Au₃RbPI (P3m1) by AM05 -> volume per atom 32 Å³ per atom
Hg₂PbZnS₂Te₂ (P3m1), superlattice period 1 + 1 by GGA-PBE -> volume per atom 32 Å³ per atom
Ni2SeS (R3m), 2 + 2 superlattice by PET-OMat-S (machine-learned potential) -> volume per atom 15 Å³ per atom
Ti₂ZrHfSi₂Ge₂ (Pm), superlattice period 2 + 2 by GGA-PBE -> volume per atom 17 Å³ per atom
intermetallic CoPd (P-6m2), superlattice period 1 + 1 by CHGNet 0.3.0 (machine-learned potential) -> volume per atom 13 Å³ per atom
tantalum vanadium niobium nitride TaVNb₂N₄ (Pmm2), superlattice period 1 + 1 by PET-OMat-S (machine-learned potential) -> volume per atom 10 Å³ per atom
intermetallic RhPt (P4/mmm), superlattice period 1 + 1 by PET-OMat-S (machine-learned potential) -> volume per atom 15 Å³ per atom
NbWMo2C2Si2 (P3m1), 1 + 1 superlattice by r²SCAN -> volume per atom 13 Å³ per atom
anatase HfO₂ by GGA-PBE -> volume per atom 14 Å³ per atom [measured: HfO2 (P21/c): volume = 11.53 Å³/atom (diffraction)]
intermetallic NbMoNi₆ (P2₁/m), superlattice period 2 + 2 by PW91 -> volume per atom 12 Å³ per atom
rubidium potassium chloride RbKCl₂ (P4/mmm), superlattice period 3 + 3 by GGA-PBE -> volume per atom 30 Å³ per atom
Hg₂CdZnMg₂Te₆ (Pmn2₁), superlattice period 2 + 2 by r²SCAN -> volume per atom 34 Å³ per atom